As4GaY3 (space group P3m1), P = 8 GPa | PET-MAD-S 1.6 (machine-learned potential) | volume 26.0 Å3/atom
Hf3O8Zr (space group C2/m), (001)-plane biaxial strain: -3% | LAK | volume 12.4 Å3/atom
SrGa2As2 (space group P21/c), -3% biaxial strain in the (001) plane, other dimensions held | revPBE+D3(BJ) | electron effective mass 0.30 m_0
Cl2Hf4P2SSe3, sheet | GGA-PBE (remark: doubtful) | VBM depth below vacuum 5.27 eV
cadmium metaarsenate (space group P-31m) | GGA-PBE | calculated bandgap energy 2.20 eV
Co2NiRuSi8 (space group R3m) | GGA-PBEsol | ΔEf -0.50 eV/atom
aluminum antimonide (space group F-43m), -0.8% uniaxial strain parallel to [110] | GGA-PBE | strain energy per atom 0.535 meV/atom | uniaxial stress σ (positive in tension) -0.623 GPa
Al5PtTi2 (space group P2) | GGA-PBE (remark: doubtful: it includes the strain energy of another functional's geometry) | ΔEf -0.38 eV/atom
GeSi3TaW (space group P4mm), under +6.75% shear between [100] and [001] | GGA-PBE | Fermi-level density of states 0.225 states/eV per atom
AgAlCu2 (space group P-6m2) | GGA-PBEsol | unit-cell parameter a 2.760 Å | cell parameter along the c axis 8.300 Å | volumetric mass density 7.941 g/cm^3 | average distance from each atom to its closest neighbor 2.572 Å
fcc gold, ε_biax = -2.25% in the (001) plane, all other strains zero | r²SCAN | electronic density of states near the Fermi level (within about 0.2 eV) 0.263 states/eV per atom | mean Fermi velocity ⟨vF⟩ 14.44 10⁵ m/s | strain energy per atom 19.61 meV/atom | half-trace of the in-plane stress tensor (compression negative) -8.345 GPa
C4Ge3Si (space group P3m1) | HSEsol | calculated minimum direct energy gap 2.104 eV
rocksalt magnesium oxide | GGA-PBEsol | volume 9.3 Å3/atom; vs lab value: volume = 9.44 Å³/atom (diffraction)
BGa3N8Sc4 (space group Pm) | GGA-PBE | shortest Ga–neighbor distance in the first coordination shell 1.920 Å | maximum first-shell Ga–neighbour separation r_max 2.130 Å
Pt5Al3 (space group Pbam), -1.2% biaxial strain in the (001) plane | GGA-PBE | electronic density of states near the Fermi level (within about 0.4 eV) 0.280 states/eV per atom
Ge7Si (space group Pmm2), under +2.25% shear between [100] and [010] | HSEsol | calculated bandgap energy 0.55 eV
MoS2Se2W, sheet, biaxial strain ε∥ = +2.25% | r²SCAN | VBM depth below vacuum 5.61 eV
InN2Sc (space group C2/m) | PET-OMAD-S (machine-learned potential) | lowest zone-center optical phonon frequency (negative if imaginary) 115.8 cm⁻¹
HfN2Ti (space group Pmmn), under +2.4% shear between [010] and [001] | GGA-PBE | average distance from each atom to its closest neighbor 2.165 Å | shortest N–neighbor distance in the first coordination shell 2.135 Å | maximum first-shell N–neighbour separation r_max 2.256 Å
WMoO6 (space group Pmm2) | GGA-PBEsol (remark: doubtful: it includes the strain energy of another functional's geometry) | ΔEf -2.06 eV/atom
HfO6Sr2Zr (space group P4mm) | MACE-MPA-0 (machine-learned potential) | ΔEf -3.44 eV/atom
orthorhombic NiSiTi, (100)-plane biaxial strain: +1.5% | PET-MAD-S 1.6 (machine-learned potential) | strain energy per atom 5.374 meV/atom | half-trace of the in-plane stress tensor (compression negative) 4.336 GPa
Ga4TeSeS2 (space group P3m1), +1.5% biaxial strain in the (0001) plane | DFT-LDA | strain energy per atom 3.802 meV/atom | half-trace of the in-plane stress tensor (compression negative) 1.691 GPa
Hf2S6Ti (space group Immm) | MACE-MPA-0 (machine-learned potential) (remark: doubtful: it relaxed to a cell whose proportions differ from the given one's by over 8%) | ΔEf -1.16 eV/atom
trigonal selenium (space group P3_121), -1% uniaxial strain parallel to [11-20] | r²SCAN+D3(BJ) (remark: doubtful) | unit-cell parameter a 4.320 Å; vs lab value: unstrained Se (gray (hexagonal), P3121): a = 4.36, c = 4.95 Å
CaO5Sn2 (space group Cmcm) | SevenNet-l3i5 (machine-learned potential) | volume 14.8 Å3/atom
F2GeNi2O4 (space group Pnma) | GGA-PBEsol | volume 10.2 Å3/atom
Ca2O6RuZr (space group P4/mmm) | AM05 (remark: not the ground state; doubtful: it includes the strain energy of another functional's geometry) | ΔEf -2.47 eV/atom
GeHf2N4 (space group P21/m) | HSE06@PBE | calculated minimum direct energy gap 2.722 eV
GeSb2Se2Te2, sheet, biaxial strain ε∥ = +1.2% | rev-vdW-DF2 | strain energy per atom 1.994 meV/atom | avg. in-plane σ2D (tension > 0) 1.297 N/m
MoO8Pb2W (space group I-4), -3% uniaxial strain parallel to [110] | GGA-PBE (remark: doubtful) | electron effective mass 1.31 m_0
CIPSe, sheet, uniaxial ε = +2% along the shortest lattice translation | GGA-PBEsol | electron affinity 4.54 eV